Computed values

With DFT-r2SCAN, we obtain for LiTiO2 (I41/amd) a volume of 8.6 Å³ per atom.
With DFT-HSE06, we obtain for SnMgScLi2Sb (R3m) a volume of 24.8 Å³ per atom.
With DFT-r2SCAN, we obtain for AlSc2Si2 (Immm) a volume of 17.5 Å³ per atom.
With DFT-r2SCAN, we obtain for MnBe3Se4 (I-42m) a volume of 19.1 Å³ per atom.
Calculations on Al2LiPN4 (Pmn21) with DFT-HSE06 yield a volume of 9.8 Å³ per atom.
With DFT-r2SCAN, we obtain for Al2Ni2Mg2O9 (P-3c1) a volume of 8.9 Å³ per atom.
With DFT-r2SCAN, we obtain for ZrIBr (Pnnm) (without spin polarization) a volume of 29.5 Å³ per atom.
Calculations on SrLa3LuSi3O13 (P21) with DFT-r2SCAN yield a volume of 13.5 Å³ per atom.
With r2SCANh, we obtain for CsGeBi (C2221) a volume of 40.6 Å³ per atom.
With r2SCAN+U, we obtain for Ni2MgO3 (Immm) a volume of 9.2 Å³ per atom.
Calculations on GeSiB5 (C2) with r2SCAN+rVV10 yield a volume of 10.7 Å³ per atom.
Calculations on MgZn4O5 (P21) with DFT-r2SCAN yield a volume of 11.8 Å³ per atom.
Calculations on Ge2SiI6 (R-3) with r2SCAN+rVV10 yield a volume of 35.0 Å³ per atom.
Calculations on AlGa5Sr2Ba2O12Te (C2) with DFT-r2SCAN yield a volume of 19.8 Å³ per atom.
Calculations on LaHTe (P-6m2) with DFT-r2SCAN yield a volume of 23.1 Å³ per atom.
With DFT-r2SCAN, we obtain for ScAsS3 (Pnma) a volume of 21.2 Å³ per atom.
With DFT-r2SCAN, we obtain for Ni4H3 (Cmmm) a volume of 6.8 Å³ per atom.
With DFT-HSE06, we obtain for lutetium oxide (C2/c) a volume of 14.1 Å³ per atom. As measured, Lu2O3 (I213) has a volume of 13.94 Å³/atom (diffraction).
Calculations on ordered In0.5Al0.5N (I-42d) with DFT-r2SCAN yield a volume of 12.7 Å³ per atom.
With r2SCAN+rVV10, we obtain for BaSr3CdZn3Sn19 (R3m) a volume of 30.6 Å³ per atom.
With r2SCANh, we obtain for Ni3CuO4 (I4/mcm) a volume of 9.1 Å³ per atom.
Calculations on Co3B (Cmcm) with DFT-r2SCAN yield a volume of 9.2 Å³ per atom. Measurements on Co3B (Pnma) find a volume of 9.54 Å³/atom (diffraction).
With r2SCAN+rVV10, we obtain for GaSbTe (R-3m) a volume of 32.0 Å³ per atom.
Calculations on WHfK2O6 (Fm-3m) with r2SCAN+rVV10 yield a volume of 12.8 Å³ per atom.